Calculations on CsKNa2Te2 (P4mm) with r²SCAN yield a calculated smallest direct gap of 2.509 eV. Calculations on monoclinic ordered CuGaSe$_{0.5}$S$_{1.5}$ (C2, monoclinic) with r²SCAN yield a mean electron effective mass of 0.15 electron masses. With PBEsol, we obtain for orthorhombic Y$_2$Mn$_3$RuSi$_4$ (yttrium manganese ruthenium silicide) (C222, orthorhombic) (remark: doubtful: it relaxed to a cell whose proportions differ from the given one's by over 8%) a formation energy of -0.72 eV per atom. With AM05, we obtain for cubic ScHfRuFe intermetallic (F$\bar{4}$3m, cubic) a density of states within about 0.2 eV of the Fermi level of 0.887 states/eV per atom and a mean Fermi velocity of 3.665 10⁵ m/s. Calculations on orthorhombic CuZnVO$_4$ (copper zinc vanadium oxide) (Cmcm, orthorhombic) with PBEsol yield a volume of 10.8 Å³ per atom. With PBEsol, we obtain for tetragonal ordered RbNa$_{0.5}$Li$_{0.5}$Se (P$\bar{4}$m2, tetragonal) (remark: without LO-TO splitting) a highest zone-center phonon frequency of 282 cm⁻¹. Calculations on tetragonal HfRu$_2$In intermetallic (P4/mmm, tetragonal) with rSCAN yield a density of states within about 0.2 eV of the Fermi level of 0.531 states/eV per atom and a mean Fermi velocity of 4.467 10⁵ m/s. Calculations on orthorhombic CoB (cobalt monoboride) (Cmcm, orthorhombic) with PET-OMAD-S (machine-learned potential) yield a volume of 7.6 Å³ per atom. In the lab, CoB (Pnma) shows a volume of 7.86 Å³/atom (diffraction). With PBEsol, we obtain for cubic Rb$_2$KIrO$_6$ (rubidium potassium iridium oxide) (Fm$\bar{3}$m, cubic) a shear modulus (Hill average) of 17.21 GPa, a Young's modulus (Hill average) of 45.26 GPa, an elastic constant C11 of 92.38 GPa, an elastic constant C12 of 14.94 GPa and an elastic constant C44 of 9.29 GPa. Calculations on orthorhombic RuAl$_7$ intermetallic (Pmmm, orthorhombic) with r²SCAN yield a density of states within about 0.2 eV of the Fermi level of 0.378 states/eV per atom. With PBE0, we obtain for orthorhombic Ca$_3$GeF$_2$ (Cmcm, orthorhombic) a lowest optical phonon at the zone centre (negative if imaginary) of 62.67 cm⁻¹. Calculations on AuPS2 (Cm) with r²SCAN+D3(BJ) yield a lattice constant a of 11.53 Å, a lattice constant b of 3.589 Å, a lattice constant c of 4.298 Å, a density of 5.603 g/cm³, a mean distance to the nearest neighbour of 2.090 Å and a mean distance from S to its nearest neighbour of 2.028 Å.